{"formula": "intermetallic AgAl7", "sg": "R-3m, #166", "xc": "r²SCAN", "unit cell dimension a [Å]": 2.848, "c-axis length [Å]": 54.97}
{"formula": "Y4Sb3Bi", "sg": "Pm-3m", "xc": "r²SCAN", "unit cell dimension a [Å]": 6.236}
{"formula": "Sc3GeTe2", "sg": "C2/c", "case": "Ni substituting for Ge, 1 in 6", "xc": "r²SCAN", "unit cell dimension a [Å]": 7.145, "cell length b [Å]": 12.19, "c-axis length [Å]": 7.020, "avg. dopant–NN distance (6 neighbors) [Å]": 2.576, "relative change in volume per atom [%]": -0.261}
{"formula": "intermetallic CaAu2", "sg": "Imma, #74", "xc": "PBEsol", "unit cell dimension a [Å]": 4.585, "cell length b [Å]": 6.981, "c-axis length [Å]": 8.147, "observed": "a = 4.6, b = 7.085, c = 8.055 Å (diffraction, on the paper's own axes)"}
{"formula": "tin silicide (SnSi6)", "sg": "C2/m, #12", "xc": "r²SCAN", "unit cell dimension a [Å]": 6.857, "cell length b [Å]": 3.960, "c-axis length [Å]": 22.82}
{"formula": "ordered Mg0.25Cd0.25Zn0.5S", "sg": "P3m1, #156", "case": "Al_Cd, site fraction 1/4", "xc": "r²SCAN", "unit cell dimension a [Å]": 3.937, "c-axis length [Å]": 12.89, "avg. dopant–NN distance (4 neighbors) [Å]": 2.282, "relative change in volume per atom [%]": -0.453}
{"formula": "ilmenite-type zinc metatitanate", "sg": "R-3, #148", "xc": "r²SCAN", "unit cell dimension a [Å]": 5.071, "c-axis length [Å]": 13.87, "observed": "a = 5.08, c = 13.933 Å (ilmenite)"}
{"formula": "intermetallic BaAuNiSn2", "case": "film, in (100) orientation,, ca. 9 Å thick, in the ordered crystal's own setting", "xc": "PBEsol", "unit cell dimension a [Å]": 4.687, "cell length b [Å]": 10.51, "average distance from each atom to its closest neighbor [Å]": 2.756, "z_max − z_min of the atomic positions [Å]": 7.515}
{"formula": "scandium indium sulfide (ScInS3)", "case": "La_Sc in a sheet, site fraction 1/4", "xc": "r²SCAN", "unit cell dimension a [Å]": 3.958, "cell length b [Å]": 6.575, "z_max − z_min of the atomic positions [Å]": 7.714, "avg. dopant–NN distance (6 neighbors) [Å]": 2.850, "relative change in area per atom [%]": 3.962}
{"formula": "In6P2AsSb3", "sg": "Pmm2, #25", "case": "Pb_In (site 6 of 6), site fraction 1/12", "xc": "r²SCAN", "unit cell dimension a [Å]": 4.499, "cell length b [Å]": 4.431, "c-axis length [Å]": 18.82, "avg. dopant–NN distance (4 neighbors) [Å]": 2.848, "relative change in volume per atom [%]": 1.808}
{"formula": "intermetallic Ru2PtAl3", "sg": "Cmmm, #65", "xc": "r²SCAN", "unit cell dimension a [Å]": 4.188, "cell length b [Å]": 12.60, "c-axis length [Å]": 3.063}
{"formula": "Ga4N3As", "sg": "Cm, #8", "xc": "r²SCAN", "unit cell dimension a [Å]": 12.57, "cell length b [Å]": 3.377, "c-axis length [Å]": 5.883, "crystal density [g cm⁻³]": 5.928, "average distance from each atom to its closest neighbor [Å]": 2.023, "lattice parameter β (conventional cell) [degrees]": 117.4}